First-principles data

formula  symmetry  case  experiment  functional  remark  result
hcp In  P63/mmc  (0001) surface, 10.5 Å film  In (phase not stated): mean surface energy = 0.674 J/m² (high temperature, printed temperature unit doubtful)  DFT-LDA  doubtful: it includes the strain energy of another functional's geometry  surface energy 0.45 J/m²
Mn₃ZnMgLiO₈  R3m  -  -  DFT (PBEsol)  -  density of states within about 0.4 eV of the Fermi level 0.233 states/eV per atom; spin polarisation near the Fermi level -84.79 %; largest spin moment on one atom 2.489 μB
Hf₃SeS₅  P31m  ultrathin sheet, 1 layer  bulk Hf3SeS5 (alloy, P-3m1): band gap = 1.73 eV (300 K, optical absorption edge)  hybrid DFT (HSE06)  -  calculated smallest direct gap 2.603 eV
Co3Si  P63/mmc  (0001) surface, 7.9 Å film  -  DFT (PBEsol)  -  mean distance to the nearest neighbour 2.414 Å; distance between the film's outermost nuclei 6.020 Å; shortest distance between two atoms 2.406 Å